MnSe (Fm-3m)
functional: PBE
remark: not the ground state; without LO-TO splitting
ω_max(Γ): 162 1/cm

rock-salt PbSe (Fm-3m, cubic)
functional: rev-vdW-DF2
remark: without LO-TO splitting
ω_max(Γ): 41 1/cm
expt.: zone-centre TO phonon 44 cm⁻¹ (NaCl type, 77 K)

O3 Pb1 Ti1 (R3m, rhombohedral)
functional: PBE
remark: without LO-TO splitting
ω_max(Γ): 571 1/cm
expt.: O3 Pb1 Ti1 (tetragonal, P4mm): highest zone-centre phonon 794 cm⁻¹ (single crystal, A1(LO3) mode, Raman)

GaAl2Sb3 (P3m1), at 1 GPa
functional: PBEsol
remark: without LO-TO splitting
ω_max(Γ): 329 1/cm

Au1 Ga1 Te2 (P-3m1, trigonal)
functional: PET-OMat-S (machine-learned potential)
remark: without LO-TO splitting
ω_max(Γ): 124 1/cm

Ag1 In1 (P-6m2, hexagonal), +4.5% biaxial strain parallel to (0001), zero out-of-plane strain
functional: PBE
remark: without LO-TO splitting
ω_max(Γ): 118 1/cm

Ba3 O9 Sn2 Ti1 (P4/mmm, tetragonal)
functional: rigid-ion Morse (force field)
remark: without LO-TO splitting
ω_max(Γ): 681 1/cm

Cd1 Mg4 O6 Zn1 (P2/m, monoclinic), at a pressure of 4 GPa
functional: PBEsol
remark: without LO-TO splitting
ω_max(Γ): 626 1/cm

rock-salt LiCl (Fm-3m), -1% uniaxial strain along [111]
functional: r²SCAN
remark: doubtful; without LO-TO splitting
ω_max(Γ): 214 1/cm
expt.: LiCl (Fm-3m): highest zone-centre phonon 201 cm⁻¹ (film, far-infrared transmission)

rock-salt ScN (Fm-3m, cubic), +2.4% biaxial strain parallel to (001), zero out-of-plane strain
functional: PET-MAD-S 1.6 (machine-learned potential)
remark: without LO-TO splitting
ω_max(Γ): 367 1/cm
expt.: ScN (Fm-3m): highest zone-centre phonon 340.7 cm⁻¹ (film, spectroscopic ellipsometry)

Ge1 Si1 (Pmma, orthorhombic)
functional: Tersoff (force field)
remark: without LO-TO splitting
ω_max(Γ): 511 1/cm
expt.: Si0.5Ge0.5 (diamond-type random alloy, Fd-3m): highest zone-centre phonon 490 cm⁻¹ (film, 300 K, Raman scattering)

Cd1 Mg2 O4 Zn1 (P3m1, trigonal), at a pressure of 3 GPa
functional: PBE+U
remark: without LO-TO splitting
ω_max(Γ): 622 1/cm

MgZn2S3 (P3m1)
functional: PBEsol
remark: without LO-TO splitting
ω_max(Γ): 379 1/cm

LaCuOSe (P4/nmm), -1% uniaxial strain along [100]
functional: PBEsol
remark: without LO-TO splitting
ω_max(Γ): 443 1/cm

Nb3WO8 (C2/m)
functional: SevenNet-0 (machine-learned potential)
remark: doubtful: it relaxed to a cell whose proportions differ from the given one's by over 8%; without LO-TO splitting
ω_max(Γ): 494 1/cm

Ge1 N2 Zn1 (P3m1, trigonal)
functional: MACE-MPA-0 (machine-learned potential)
remark: without LO-TO splitting
ω_max(Γ): 716 1/cm
expt.: Ge1 N2 Zn1 (Pna21): highest zone-centre phonon 785.9 cm⁻¹ (single crystal, polarized micro-Raman)

Ba2 O6 Ti1 Zr1 (Fm-3m, cubic), (001)-plane biaxial strain: +2%
functional: r²SCAN
remark: without LO-TO splitting
ω_max(Γ): 757 1/cm

hexagonal GaN
functional: GFN1-xTB (tight binding)
remark: without LO-TO splitting
ω_max(Γ): 461 1/cm
expt.: highest zone-centre phonon 692 cm⁻¹ (300 K, inelastic x-ray scattering)

Mg6 S4 Se1 Te1 (P3m1, trigonal)
functional: PET-MAD-S 1.6 (machine-learned potential)
remark: without LO-TO splitting
ω_max(Γ): 403 1/cm

La2 Mg1 O6 Ti1 (P4/mmm, tetragonal)
functional: SevenNet-l3i5 (machine-learned potential)
remark: without LO-TO splitting
ω_max(Γ): 699 1/cm
expt.: La2 Mg1 O6 Ti1 (P21/c): highest zone-centre phonon 722.2 cm⁻¹ (powder, Raman)

S1 Se1 Zr1 (C2/m, monoclinic), at the lattice parameters of SnSSe
functional: PBE+D3(BJ)
remark: without LO-TO splitting
ω_max(Γ): 301 1/cm

B3AlN2As2 (P3m1)
functional: MACE-MPA-0 (machine-learned potential)
remark: without LO-TO splitting
ω_max(Γ): 825 1/cm

F1 Hf1 N1 (F-43m, cubic)
functional: PET-MAD-S 1.6+D3(BJ) (machine-learned potential)
remark: without LO-TO splitting
ω_max(Γ): 568 1/cm

Cd1 Mg6 S7 (R-3m, rhombohedral)
functional: MACE-MPA-0 (machine-learned potential)
remark: without LO-TO splitting
ω_max(Γ): 388 1/cm